Computed values

Ti3Ca2O8 in C2/m, No. 12, Co_Ti center, site 2a at 0 0 0 | hybrid DFT (HSE06) (remark: further charges may be stable) | (+/0) thermodynamic transition level above the valence band edge 0.60 eV | (+/0) thermodynamic transition level below the conduction band edge 3.81 eV | (0/-) thermodynamic transition level above the valence band edge 1.74 eV | (0/-) thermodynamic transition level below the conduction band edge 2.67 eV | (-/2-) thermodynamic transition level above the valence band edge 2.89 eV | (-/2-) thermodynamic transition level below the conduction band edge 1.53 eV
Mo4La3O16F in P-1, No. 2, S_F center | r2SCAN with HSE06 band edges (remark: further charges may be stable) | 300 K emission peak width (FWHM) for capture of a VBM hole by the -1 charge state 0.57 eV
2H-MoSe2 in P63/mmc, N on Se's site, in the growth that favours it most | r2SCAN+rVV10 with HSE06 band edges (remark: The perfect crystal gains by a distortion that a defect or a carrier set off in another calculation, so it is probably unstable at 0 K, and these numbers are for the undistorted form) | formation energy for EF in the middle of the band gap 1.20 eV
tetragonal rutile tin(IV) oxide, (101) facet, top layer O, then Sn, from the bulk band edges | hybrid DFT (HSE06) | E_vac − E_VBM 8.62 eV; vs experiment: SnO2 (rutile, P42/mnm): ionisation energy = 8.5 eV
GaLa3O6 in Cmc21, No. 36, O_i center, in the growth that favours it most | r2SCAN with HSE06 band edges (remark: further charges may be stable) | formation energy for EF in the middle of the band gap 1.29 eV
C18H15CrNO3 in P-1, No. 2, F_O center, site 2i at 0.41 0.1 0.03 | hybrid DFT (HSE06) | (+/0) thermodynamic transition level above the valence band edge 1.61 eV | (+/0) thermodynamic transition level below the conduction band edge 2.37 eV | (0/-) thermodynamic transition level above the valence band edge 3.71 eV | (0/-) thermodynamic transition level below the conduction band edge 0.27 eV
MgSrP3O2N5 in P21/c, No. 14, Mg_Sr center | r2SCAN with HSE06 band edges | 0–0 transition energy for hole capture starting from charge state -1 5.03 eV | relaxation energy for hole capture in charge state -1 1.08 eV | avg. phonon energy (h⁺ capture at q = -1) 60 meV | Huang–Rhys factor (lower bound) for hole capture in the -1 charge state 18.0 | classical hole capture barrier from the configuration coordinate diagram (initial charge -1) 3.61 eV | photoluminescence peak energy for radiative recombination of a valence-band hole with the defect in charge state -1 3.95 eV
D019 SnMn3, dilute Te solute | DFT (r2SCAN) (remark: it replaces Sn; with a chemical potential of -0.16 eV for the replaced atom) | enthalpy of dissolution of the solute from its elemental form 0.19 eV
cubic dimagnesium stannide, H_i center, in the growth that favours it most | r2SCAN with HSE06 band edges (remark: further charges may be stable) | formation energy for EF in the middle of the band gap 1.79 eV
platinum monoboride (PtB) in I4/mmm, No. 139, (112) facet, top layer B, then 2 Pt | DFT (r2SCAN) | workfunction 5.40 eV
SnCaF6 in Fm-3m, No. 225, (100) facet, top layer F, then CaSnF4 | DFT (r2SCAN) | surface formation energy 0.35 J/m2
BaBi2O6 in Fddd, (011) surface, ending in O over O and Bi, from the bulk band edges | hybrid DFT (HSE06) | E_vac − E_VBM 8.06 eV